Calculated properties

compound & space group & system & theory & result & experiment \\
\hline
K$_{7}$Co$_{8}$O$_{16}$ & P4mm, No. 99 & - & r2SCAN+U & density 3.64 g/cm³; energy above competing phases 58 meV/atom; states at Fermi level 0.15 per eV per atom & - \\
Rb$_{2}$PtC$_{2}$ & P-3m1, No. 164 & - & DFT (PBE) & volume 27.2 Å³/atom & volume 26.08 Å³/atom (diffraction) \\
spinel Lu$_{2}$MnS$_{4}$ & - & double counting: following, kelvin: 600 & PBEsol+DMFT at 600 K & magnetic ions' share of the states at the poorer edge of the gap by DMFT, taken as 0 if there is no gap or a wide band sets it 1 % & - \\
orthorhombic YTiO$_{3}$ & - & transition: Curie & r2SCAN+U fit to orders, Monte Carlo & Curie temperature by the fit to orders 55 K & Curie temperature 30 K (perovskite) \\